Computed values

Pb4HgPd (I422), -2% strain applied along the [001] axis
functional: DFT (r2SCAN)
a: 7.503 Å
lattice constant c: 5.611 Å
ρ: 11.94 g/cm^3
average nearest-neighbor distance: 3.037 Å
shortest bond length from Pd to its first coordination sphere: 2.805 Å
maximum first-shell bond length around palladium: 3.153 Å

ordered Ga0.75Al0.25As (Cm)
functional: DFT-PBEsol
a: 13.28 Å
b-axis lattice constant: 4.007 Å
lattice constant c: 6.934 Å
ρ: 4.898 g/cm^3
average nearest-neighbor distance: 2.451 Å
lattice angle β of the conventional cell: 100.1 deg

ordered InSe0.5S0.5 (Cm), Cm-ordered, unlike-pair fraction 39%
functional: PBE+D3(BJ)
a: 16.55 Å
b-axis lattice constant: 3.959 Å
lattice constant c: 13.71 Å
ρ: 5.087 g/cm^3
average nearest-neighbor distance: 2.582 Å
lattice angle β of the conventional cell: 97.95 deg

ordered Hf0.75Zr0.25N (C2/m), +3% strain applied along the [010] axis
functional: DFT (r2SCAN)
a: 10.51 Å
b-axis lattice constant: 3.297 Å
lattice constant c: 5.517 Å
ρ: 12.03 g/cm^3
average nearest-neighbor distance: 2.247 Å
shortest bond length from N to its first coordination sphere: 2.231 Å

VInC2 (P6_3mc)
functional: DFT-PBEsol
a: 3.395 Å
lattice constant c: 11.02 Å
ρ: 5.732 g/cm^3
average nearest-neighbor distance: 1.947 Å

Pb5C4Ge (R3m), pressurized to 3 GPa
functional: DFT (LDA)
a: 3.752 Å
lattice constant c: 48.06 Å
ρ: 9.832 g/cm^3
average nearest-neighbor distance: 2.291 Å
shortest bond length from C to its first coordination sphere: 2.228 Å
maximum first-shell bond length around carbon: 2.290 Å

NbVSe4 (Cmmm), ε_biax = -1% in the (001) plane
functional: DFT-PBEsol
a: 8.583 Å
b-axis lattice constant: 8.646 Å
lattice constant c: 3.383 Å
ρ: 6.082 g/cm^3
average nearest-neighbor distance: 2.445 Å
shortest bond length from V to its first coordination sphere: 2.412 Å

zinc-blende InP
functional: DFT-PBEsol
a: 5.881 Å
ρ: 4.760 g/cm^3
average nearest-neighbor distance: 2.547 Å
shortest bond length from P to its first coordination sphere: 2.547 Å
maximum first-shell bond length around phosphorus: 2.547 Å
experimental value: a = 5.86 Å (cubic), density = 4.79 g/cm³ (cubic)

CoNiB2 (P21/m)
functional: DFT-PBEsol
a: 3.882 Å
b-axis lattice constant: 2.980 Å
lattice constant c: 5.612 Å
ρ: 7.500 g/cm^3
average nearest-neighbor distance: 1.934 Å
lattice angle β of the conventional cell: 108.3 deg

Al4B4Sb5As3 (P3m1)
functional: DFT-PBE
a: 3.907 Å
lattice constant c: 26.43 Å
ρ: 4.681 g/cm^3
average nearest-neighbor distance: 2.347 Å

Al4NiPt3 (R3), ε_biax = -2.4% in the (0001) plane
functional: DFT-PBEsol
a: 6.643 Å
lattice constant c: 8.519 Å
ρ: 11.51 g/cm^3
average nearest-neighbor distance: 2.489 Å
shortest bond length from Pt to its first coordination sphere: 2.480 Å
maximum first-shell bond length around platinum: 3.009 Å

CuAl (R-3m), ε_biax = -3% in the (0001) plane
functional: DFT-PBEsol
a: 2.666 Å
lattice constant c: 12.39 Å
ρ: 5.912 g/cm^3
average nearest-neighbor distance: 2.576 Å
shortest bond length from Al to its first coordination sphere: 2.576 Å
maximum first-shell bond length around aluminum: 2.666 Å
experimental value: unstrained CuAl (η, C2/m): density = 5.31 g/cm³

ordered Ge0.625Si0.375 (P3m1), -1% strain applied along the [11-20] axis
functional: DFT-PBE
a: 3.985 Å
lattice constant c: 13.09 Å
ρ: 4.153 g/cm^3
average nearest-neighbor distance: 2.416 Å
shortest bond length from Si to its first coordination sphere: 2.358 Å
maximum first-shell bond length around silicon: 2.449 Å

ordered In0.75Ga0.125Al0.125N (Pm), pressurized to 12 GPa
functional: DFT-PBE
a: 5.861 Å
b-axis lattice constant: 3.384 Å
lattice constant c: 11.09 Å
ρ: 6.777 g/cm^3
average nearest-neighbor distance: 2.029 Å
shortest bond length from Ga to its first coordination sphere: 1.902 Å

Pt3GeSi (Cmcm), ε_biax = -3% in the (001) plane
functional: DFT (r2SCAN)
a: 3.168 Å
b-axis lattice constant: 11.94 Å
lattice constant c: 8.024 Å
ρ: 15.02 g/cm^3
average nearest-neighbor distance: 2.481 Å
shortest bond length from Ge to its first coordination sphere: 2.513 Å

Pd2Si (P6_3/mmc), pressurized to 3 GPa
functional: DFT-PBE
a: 4.185 Å
lattice constant c: 5.627 Å
ρ: 9.374 g/cm^3
average nearest-neighbor distance: 2.543 Å
mean first-shell distance at the Pd site: 2.731 Å
experimental value: Pd2Si (hexagonal) at ambient pressure: density = 9.462 g/cm³ (large cell with 96 formula units, X-ray density)

SiGe5N8 (Pm), -3% biaxial strain in the (010) plane
functional: DFT-PBEsol
a: 7.729 Å
b-axis lattice constant: 3.100 Å
lattice constant c: 7.744 Å
ρ: 5.195 g/cm^3
average nearest-neighbor distance: 1.781 Å
shortest bond length from Si to its first coordination sphere: 1.704 Å

NaMgHBr2 (Pmmm), at 1 GPa
functional: DFT-PBEsol
a: 3.675 Å
b-axis lattice constant: 3.720 Å
lattice constant c: 7.378 Å
ρ: 3.425 g/cm^3
average nearest-neighbor distance: 2.446 Å
shortest bond length from H to its first coordination sphere: 1.838 Å

ordered Mg0.5Zn0.5O (Cm), ε_biax = +1.5% in the (001) plane
functional: DFT-PBEsol
a: 11.89 Å
b-axis lattice constant: 3.319 Å
lattice constant c: 5.556 Å
ρ: 4.207 g/cm^3
average nearest-neighbor distance: 1.977 Å
shortest bond length from O to its first coordination sphere: 1.973 Å

ordered AlSe0.5S0.5 (P-6m2), pressurized to 2 GPa
functional: PBE+D3(BJ)
a: 3.597 Å
lattice constant c: 15.47 Å
ρ: 3.161 g/cm^3
average nearest-neighbor distance: 2.365 Å
shortest bond length from Al to its first coordination sphere: 2.319 Å
maximum first-shell bond length around aluminum: 2.550 Å

AlTaF5 (Immm)
functional: PBE+D3(BJ)
a: 3.391 Å
b-axis lattice constant: 7.145 Å
lattice constant c: 7.817 Å
ρ: 5.312 g/cm^3
average nearest-neighbor distance: 1.836 Å
shortest bond length from Al to its first coordination sphere: 1.695 Å

CdCaBr4 (P2/m)
functional: PBE+D3(BJ)
a: 6.302 Å
b-axis lattice constant: 4.097 Å
lattice constant c: 7.071 Å
ρ: 4.294 g/cm^3
average nearest-neighbor distance: 2.823 Å
lattice angle β of the conventional cell: 90.34 deg

K2NaGaAs2 (Ibam)
functional: DFT-PBEsol
a: 6.701 Å
b-axis lattice constant: 14.78 Å
lattice constant c: 6.541 Å
ρ: 3.289 g/cm^3
average nearest-neighbor distance: 2.856 Å
shortest bond length from Na to its first coordination sphere: 2.942 Å
experimental value: a = 6.733, b = 14.809, c = 6.574 Å (diffraction, on the paper's own axes), density = 3.25 g/cm³ (X-ray density)

Ni4YGeSi (Pnma)
functional: DFT-PBE
a: 11.26 Å
b-axis lattice constant: 3.973 Å
lattice constant c: 8.608 Å